Ti (P6/mmm) was studied in GFN1-xTB (tight binding) (remark: without LO-TO splitting), where its top zone-centre optical mode equals 279 1/cm.

ZrSiC$_2$ (No. 156) was studied in MACE-MPA-0 (machine-learned potential) (remark: without LO-TO splitting), where its top zone-centre optical mode equals 712 1/cm.

In experiments on ZrO2 (monoclinic, P21/c) at ambient pressure, the highest zone-centre phonon is 757 cm⁻¹ (highest Raman-active mode, Raman spectroscopy). Within r²SCAN, cubic ZrO2 (Fm-3m) (at 8 GPa) (remark: without LO-TO splitting) is found to have a top zone-centre optical mode of 599 1/cm.

Within PBEsol, rock-salt RbH (No. 225) (-0.75% (001) biaxial strain) (remark: without LO-TO splitting) is found to have a top zone-centre optical mode of 460 1/cm.

Hg$_2$AsI (No. 160) was studied in PBE+D3(BJ) (remark: without LO-TO splitting), where its top zone-centre optical mode equals 189 1/cm.

Within PBEsol, In2SbBi (R3m) (remark: without LO-TO splitting) is found to have a top zone-centre optical mode of 165 1/cm.

CdTi$_2$GeO$_6$ (No. 146) was studied in SevenNet-l3i5 (machine-learned potential) (remark: without LO-TO splitting), where its top zone-centre optical mode equals 651 1/cm.

SrGaAlTe$_4$ (No. 23) was studied in MACE-MPA-0 (machine-learned potential) (remark: without LO-TO splitting), where its top zone-centre optical mode equals 292 1/cm.

Experiment gives Si0.5Ge0.5 (diamond-type random alloy, Fd-3m) a highest zone-centre phonon of 490 cm⁻¹ (film, 300 K, Raman scattering). Within r²SCAN, SiGe (No. 8) (P = 1.5 GPa) (remark: without LO-TO splitting) is found to have a top zone-centre optical mode of 494 1/cm.

Within SevenNet-l3i5+D3(BJ) (machine-learned potential), a 2D sheet of ZrNBr (isotropic in-plane strain of -2%) (remark: without LO-TO splitting) is found to have a top zone-centre optical mode of 660 1/cm.

A 2D sheet of BiSbI$_6$ was studied in PBEsol (remark: without LO-TO splitting), where its top zone-centre optical mode equals 167 1/cm.

Within PBE, antifluorite Rb$_2$S (No. 225) (remark: without LO-TO splitting) is found to have a top zone-centre optical mode of 134 1/cm.

NbIrCo$_2$ (No. 123) was studied in PBEsol (remark: without LO-TO splitting), where its top zone-centre optical mode equals 241 1/cm.

Within PET-OMat-S (machine-learned potential), a 2D sheet of FeSe (remark: without LO-TO splitting) is found to have a top zone-centre optical mode of 314 1/cm.

InGaAlAs$_3$ (No. 156) was studied in SevenNet-l3i5 (machine-learned potential) (remark: without LO-TO splitting), where its top zone-centre optical mode equals 317 1/cm.

Within MACE-MPA-0+D3(BJ) (machine-learned potential), In$_2$Al$_3$P$_2$As$_3$ (No. 160) (remark: without LO-TO splitting) is found to have a top zone-centre optical mode of 421 1/cm.

Within r²SCAN, Y2InN3 (P-3m1) (at 15 GPa) (remark: without LO-TO splitting) is found to have a top zone-centre optical mode of 626 1/cm.

Within PET-OMAD-S (machine-learned potential), Ga$_2$InP$_2$Sb (No. 156) (remark: without LO-TO splitting) is found to have a top zone-centre optical mode of 346 1/cm.

ZrMo3N4 (C2/m) was studied in PET-OMat-S (machine-learned potential) (remark: without LO-TO splitting), where its top zone-centre optical mode equals 612 1/cm.

ScInGaN$_3$ (No. 44) was studied in PBEsol (remark: without LO-TO splitting), where its top zone-centre optical mode equals 633 1/cm.

Within PET-OMat-S (machine-learned potential), Ga$_6$P$_5$As (No. 21) (remark: without LO-TO splitting) is found to have a top zone-centre optical mode of 362 1/cm.

Within MACE-MPA-0 (machine-learned potential), Au$_2$NiSn (No. 225) (remark: without LO-TO splitting) is found to have a top zone-centre optical mode of 128 1/cm.

Within PET-OMat-S (machine-learned potential), Al4GaP7N12 (P3m1) (remark: without LO-TO splitting) is found to have a top zone-centre optical mode of 1008 1/cm.

Measurements on AlP (F-43m) find a zone-centre TO phonon of 54.62 meV (zincblende, 300 K). Within MACE-MPA-0 (machine-learned potential), zinc-blende AlP (No. 216) (remark: without LO-TO splitting) is found to have a top zone-centre optical mode of 417 1/cm.

Within PBE, TeO3 (R-3c) (+3.38% shear strain between [0001] and [11-20]) (remark: without LO-TO splitting) is found to have a top zone-centre optical mode of 654 1/cm.

A 2D sheet of MoS$_2$ was studied in PBE (remark: without LO-TO splitting), where its top zone-centre optical mode equals 462 1/cm.

SnSi$_3$ (No. 6) was studied in PBEsol (remark: without LO-TO splitting), where its top zone-centre optical mode equals 487 1/cm.

Within PET-MAD-S 1.6 (machine-learned potential), a sheet of NbSe2 (remark: without LO-TO splitting) is found to have a top zone-centre optical mode of 277 1/cm.

Ge$_9$Si (No. 119) was studied in GFN1-xTB (tight binding) (remark: without LO-TO splitting), where its top zone-centre optical mode equals 311 1/cm.

AsPS4 (I-4) was studied in PBE (remark: without LO-TO splitting), where its top zone-centre optical mode equals 492 1/cm.

Within PET-MAD-S 1.6 (machine-learned potential), AgAu$_2$Pt (No. 216) (remark: without LO-TO splitting) is found to have a top zone-centre optical mode of 144 1/cm.

Within r²SCAN, PbSi2Ge3 (I-4m2) (remark: without LO-TO splitting) is found to have a top zone-centre optical mode of 379 1/cm.